{"formula": "Mo₄P₃Te₂", "sg": "R3m", "case": "spin-orbit: if heavy", "xc": "the Boltzmann equation for a metal (on r2SCAN's electron-phonon coupling, with PBEsol's spin-orbit correction)", "phonon-limited resistivity at 300 K in r2SCAN, with any correction for spin-orbit coupling [μΩ cm]": 26.83, "phonon-limited resistivity at 300 K along the best direction [μΩ cm]": 17.92, "ratio of the highest to the lowest resistivity by direction": 266.22, "mean free path of electrons at 300 K in r2SCAN, with any correction for spin-orbit coupling [nm]": 10.6, "Drude lifetime of the electrons at 300 K in r2SCAN, with any correction for spin-orbit coupling [fs]": 20.5, "resistivity at 300 K of a square wire 8 nm wide in r2SCAN, with any correction for spin-orbit coupling [μΩ cm]": 29.8}
{"formula": "PON", "sg": "Cc", "xc": "HSE06 hybrid DFT", "theoretical band gap [eV]": 6.7}
{"formula": "InPtMgSc", "sg": "F4̄3m", "xc": "HSE06 hybrid DFT", "formation energy [eV/atom]": -0.8}
{"formula": "PdBaS₂", "sg": "Cmcm", "xc": "phonons at Γ and the response to a field (r2SCAN+rVV10)", "static permittivity, as AMSET was given it": 20.3, "polar phonon's effective energy [meV]": 17}
{"formula": "TiGe₂O₆", "sg": "P4₂/mnm", "case": "(211) surface", "xc": "r2SCAN meta-GGA", "surface energy [J/m2]": 1.0}
{"formula": "Sc₂YO₄", "sg": "Cmcm", "case": "(131) surface", "xc": "r2SCAN meta-GGA", "surface energy [J/m2]": 1.3}
{"formula": "ScSnS3", "sg": "C2/m", "xc": "r2SCAN meta-GGA", "density [g/cm³]": 3.54, "energy above competing phases [meV/atom]": 51, "cohesive energy [eV/atom]": 4.52}
{"formula": "SrGe₂As₂", "sg": "P4₂mc", "xc": "r2SCAN meta-GGA", "magnetic moment [μB/atom]": 0.0}
{"formula": "Sc₃NaO₃N", "sg": "Pm3̄m", "xc": "r2SCAN meta-GGA", "contrast of the reflectance between polarisations at 633 nm [points]": 0, "mean ε2 of the transitions between bands from 800 to 2500 nm": 1.0, "mean absorption of a small sphere in water from 700 to 1350 nm [μm² per μm³]": 37.3, "mean absorption of a small sphere in water from 400 to 700 nm [μm² per μm³]": 14.8}
{"formula": "Y₁₄N₉S₅", "sg": "R3̄m", "xc": "r2SCAN meta-GGA", "contrast of the reflectance between polarisations at 555 nm [points]": 16}
{"formula": "HfCu₃O₄", "sg": "C2/m", "xc": "r2SCAN meta-GGA", "theoretical least direct gap [eV]": 0.73}
{"formula": "NiPbNa₂O₄", "sg": "C2/c", "xc": "r2SCAN+U", "largest atomic moment [μB]": 1.70, "magnetisation [T]": 0.00, "lead of parallel spins over the best other order [meV per magnetic atom]": -1}
{"formula": "HgLuF₅", "sg": "C2/c", "xc": "PBE0", "electronic permittivity": 2.20, "lowest optical vibration at Γ [cm⁻¹]": 38, "highest vibration at Γ, with the longitudinal shift [cm⁻¹]": 586}
{"formula": "V₃BN", "sg": "Cmcm", "xc": "r2SCAN meta-GGA", "bulk modulus [GPa]": 286}
{"formula": "HgTe", "sg": "Pa-3", "xc": "r2SCAN+rVV10", "bulk modulus [GPa]": 42, "experiment": "HgTe (F-43m): bulk modulus 42.3 GPa"}
{"formula": "cubic In₂ZnS₄", "case": "wavelength: 355, thickness: 2000, diameter: 50, bias: 3, gap: HSE06, bands: semilocal", "xc": "a photodiode's simulation (drift-diffusion, with HSE06's gap and AMSET on r2SCAN's bands)", "photodiode bandwidth [GHz]": 11.51, "quantum efficiency at 355 nm [%]": 100, "bandwidth-efficiency product [GHz]": 11.51, "saturation current density [A/cm²]": 756.9}